DFT results

Compound  Space group  System  Method  Result  measured
CrF2  P21/c  -  r2SCANh  maximum local magnetic moment 3.12 μB; magnetic polarization J 1.20 T; energy by which FM order is favored over the best competing order -1 meV per magnetic atom  ordered moment = 3.6 μB (for Cr, give or take 0.2, at 1.9 K, by neutron diffraction, on a powder)
Cs5Tl4I9  I4/mmm  -  GGA-PBE  E_form -1.1 eV/atom  -
LiBa2ReN4  P21/m  -  r²SCAN  E_form -1.0 eV/atom  -
N3S3Cl3  P21/m  -  r2SCAN+rVV10  crystal density 2.24 g cm⁻³; decomposition energy (negative if stable) 386 meV per atom; cohesive energy of the solid 2.87 eV/atom  N3S3Cl3 (phase not stated): density = 2.09 g/cm³
CoPd2Te4  C2/m  -  r²SCAN  crystal density 8.27 g cm⁻³; decomposition energy (negative if stable) 59 meV per atom; cohesive energy of the solid 3.37 eV/atom; DOS(E_F) 0.58 per eV per atom  -
Li3AlP2  I-42d  spin-restricted  GGA-PBE  calculated smallest direct band-gap energy E_g,dir 1.49 eV  Li3AlP2 (Cmce): band gap = 2.45 eV (powder, UV-Vis reflectance)
CoIrSe2Br4  Fdd2  -  r2SCAN+rVV10  net magnetization 0.0 Bohr magnetons per atom  -
Cs3CuFeO4  C2/c  -  r²SCAN  E_form -1.4 eV/atom  -
Ba2CoO3  P4/nmm  -  r2SCAN+U  net magnetization 0.0 Bohr magnetons per atom  -
FeRuO4  I41md  -  r²SCAN  calculated smallest direct band-gap energy E_g,dir 0.11 eV  -
NaYOsH6  F-43m  -  r²SCAN  crystal density 5.90 g cm⁻³; cohesive energy of the solid 3.63 eV/atom  -
HeLaOBr  P4/nmm  -  HSE  calculated smallest direct band-gap energy E_g,dir 5.66 eV  -
lithium borofluoride  P31  -  r²SCAN  volume per atom 15 Å^3/atom  LiBF4 (P3121): volume = 12.67 Å³/atom (200 K, diffraction)
ScBeSi  P-6m2  -  r²SCAN  volume per atom 15 Å^3/atom  -
Ag6W4S11  P21/m  -  r²SCAN  net magnetization 0.0 Bohr magnetons per atom  -
TlCoTi2O6  P-31m  -  r²SCAN  net magnetization 0.0 Bohr magnetons per atom  -
ScMgAl  P-62m  -  r²SCAN  net magnetization 0.0 Bohr magnetons per atom  -
KPdF4  C2/c  -  r2SCAN+rVV10  calculated smallest direct band-gap energy E_g,dir 1.09 eV  -
BaMg4Ge3  P4/mmm  -  r²SCAN  G 44.8 GPa; elastic modulus 104 GPa  -
CsCuF3  I4/mcm  -  HSE  E_form -2.3 eV/atom  -
MnRuAs  P-62m  -  r2SCAN+rVV10  G 77 GPa; elastic modulus 201 GPa  -
NaBaFeF5  I4/mmm  -  r²SCAN  volume per atom 14 Å^3/atom  -
Nb3Mn8Al5  I4/mmm  -  r²SCAN  maximum local magnetic moment 3.32 μB; magnetic polarization J 1.09 T; abs(P(E_F)) 13 %; energy by which FM order is favored over the best competing order 88 meV per magnetic atom  -
LaIrAl  P4/nmm  -  GGA-PBE  volume per atom 22 Å^3/atom  -
Y2BiO3Br3  Pmmn  -  r2SCAN+rVV10  volume per atom 21 Å^3/atom  -
SrPtAl2Si  I4mm  -  GGA-PBE  net magnetization 0.0 Bohr magnetons per atom  -
RaMn2ThO6  P4/mmm  -  r²SCAN  magnetic-moment-induced volume change ΔV/V 7.27 %; magnetic deformation parameter (Σ_M) 2.21 %  -
Li5CuAs2  Pmma  -  r2SCAN+rVV10  net magnetization 0.0 Bohr magnetons per atom  -
ZnNi2O4 spinel  -  -  r²SCAN  crystal density 6.00 g cm⁻³; cohesive energy of the solid 4.42 eV/atom; DOS(E_F) 0.575 per eV per atom  -
Ta4GaC3  P3m1  (10-12) surface  r²SCAN  surface energy γ 2.0 J/m^2  -
2H-LiTaS2  P63/mmc  -  BEEF-vdW  calculated smallest direct band-gap energy E_g,dir 1.61 eV  -
NaCaFeF6  P-31c  -  r2SCAN+U  volume per atom 14 Å^3/atom  -